Calculated properties

Within r²SCAN+D3(BJ), a neutral vacant S site (Va_S) (site 3 of 6) in HfNbPtS6 [P3m1, trigonal] (36-atom cell) is found to have an average nearest-neighbor outward relaxation at the defect site of 0.358 Å and a largest displacement of a host atom of 0.397 Å.
Within DFT-PBEsol, AgInSe2 [Pna21] is found to have a volume per atom of 27 Å³/atom. When AgInSe2 (I-42d) is measured, the volume is 27.00 Å³/atom (diffraction).
The (010) surface of HgZnS2 [Pmc21] (6.9 Å film) was studied in DFT-r2SCAN, where its ionization energy equals 5.9 eV.
Within DFT-r2SCAN, Al incorporated on the Si sublattice (Al_Si) in Mn2Ni3Si [P63/mmc, hexagonal] (1 in 6) is found to have a DOS within ~0.4 eV of EF of 0.473 states/eV per atom, a spin polarisation of the electronic states near the Fermi level of -12.56 %, a net spin magnetization integrated over the cell of 52.92 μ_B and a maximum site-projected spin moment of 3.958 μ_B.
A (11-20) slab of In5AsSb4 [R-3m, rhombohedral] (8.4 Å film) was studied in rev-vdW-DF2, where its theoretical band gap Eg equals 0.0 eV.
Within r²SCAN+rVV10, Cd incorporated on the Mg sublattice (Cd_Mg) in spinel Mg2SiO4 (1 in 16) is found to have a theoretical widest DOS gap near the Fermi level EF of 5.068 eV and a theoretical energy separation between the highest filled and lowest empty states of 5.068 eV. As measured, undoped Mg2SiO4 (forsterite, olivine, Pnma) has a band gap of 8.8 eV (approximate).
Hf incorporated on the Zn sublattice (Hf_Zn) in hexagonal ZnTe [P63mc, hexagonal] (1 in 18) was studied in M05, where its theoretical widest DOS gap near the Fermi level EF equals 1.608 eV, its theoretical energy separation between the highest filled and lowest empty states equals 1.351 eV, its net spin magnetization integrated over the cell equals 2 μ_B and its maximum site-projected spin moment equals 0.957 μ_B. When ZnTe (P63mc) is measured, the band gap is 2.3 eV (nanostructure, micro-photoluminescence of single nanowires at room temperature).
Within DFT-HSE06, Sr3HfRu2O9 [P-3m1, trigonal] is found to have a maximum site-projected spin moment of 1.456 μ_B.
A (110) slab of Al2PAs [I-42d, tetragonal] (9.8 Å film) was studied in HLE16, where its theoretical smallest valence-to-conduction band gap at the same k-point equals 1.959 eV.
A (110) slab of Mn2CoZn [P4mm, tetragonal] (8.0 Å film) was studied in HISS, where its theoretical band gap Eg equals 0.0 eV.
Ru3Pt5Al8 [Pm-3m, cubic] was studied in DFT-PBEsol (remark: doubtful), where its DOS within ~0.4 eV of EF equals 0.433 states/eV per atom.
Ag substituting for Sb in Hf4Bi2SbP [P-3m1] (1 in 4) was studied in SOGGA, where its DOS within ~0.4 eV of EF equals 0.443 states/eV per atom.